Computed values

* EuLaPo2 in P4/mmm: HSE DOS within ~0.4 eV of E_F 0.349 states/eV per atom, degree of spin polarisation around E_F 3.66 %, max. atomic spin moment m_s 6.994 Bohr magnetons
* YNaO2 in P6_3/mmc: DFT-LDA lowest q = 0 optical phonon frequency ν_opt (minus sign if imaginary) 40.61 cm-1, average ε_∞ 3.633, long-wavelength refractive index n_∞ averaged over polarisation directions 1.906, optical birefringence (extraordinary minus ordinary) -0.236
* Hf2ZnN in R-3m: PET-MAD-S 1.6 (machine-learned potential) Hill shear modulus 94.76 GPa, Hill Young's modulus E_H 229.6 GPa, single-crystal elastic constant C11 287.7 GPa, single-crystal elastic constant C12 55.39 GPa, single-crystal elastic constant C13 73.67 GPa, single-crystal elastic constant C33 217.4 GPa
* Y6SnSiC2 in Fm-3m: HSE Poisson's ratio (Voigt–Reuss–Hill average) 0.186, v_L (polycrystal) 5.955 km/s, polycrystalline transverse sound velocity 3.700 km/s, Debye temperature derived from elastic moduli 429.5 K
* YPd2Al3 in P6/mmm: r²SCAN heat of formation -0.91 eV per atom
* tetragonal LiBO2: SevenNet-0 (machine-learned potential) atomic volume 7.4 Å³/atom [experiment: LiBO2 (P21/c): volume = 9.26 Å³/atom (diffraction)]
* BaPt2As in I-42d, -3% uniaxial strain along [110], other dimensions held: HISS DOS within ~0.2 eV of E_F 0.170 states/eV per atom, longitudinal stress in uniaxial tension (+) or compression (−) -2.654 GPa
* AlPS3Se in P1: optB88-vdW heat of formation -0.65 eV per atom
* Si3GeSn2 in I-4m2, +1% equibiaxial strain in (001): B3LYP calculated band gap E_g 1.07 eV
* Au5Si in P-62m: SevenNet-l3i5 (machine-learned potential) (remark: doubtful: it relaxed to a cell whose proportions differ from the given one's by over 8%) heat of formation 0.08 eV per atom
* CdNiSnSe4 in I-4: GGA-PBEsol (remark: not the ground state) B_0 28 GPa
* δ-GaSe in P63mc, -1% uniaxial strain along [1-100]: rVV10 E_strain 0.635 meV/atom, longitudinal stress in uniaxial tension (+) or compression (−) -0.794 GPa
* SrBeSbH in P3m1, -1.5% uniaxial strain along [0001]: r²SCAN calculated lowest direct bandgap 2.415 eV
* ε-InAu3: optB88-vdW DOS within ~0.2 eV of E_F 0.321 states/eV per atom
* Cs2Rb2AuIBr2 in Cmmm: WC maximum zone-centre vibrational frequency of the computational cell 89.72 cm-1, energy of mixing ΔE_mix (reference states: Cs2Rb2AuBr3 and Cs2Rb2AuI3, both in space group Cmmm) 7.479 meV/atom
* Zn2LaSrSi2 in P-3m1: GGA-PBEsol Hill shear modulus 48.75 GPa, Hill Young's modulus E_H 117.7 GPa, single-crystal elastic constant C11 156.9 GPa, single-crystal elastic constant C12 31.30 GPa, single-crystal elastic constant C13 36.90 GPa, single-crystal elastic constant C33 93.30 GPa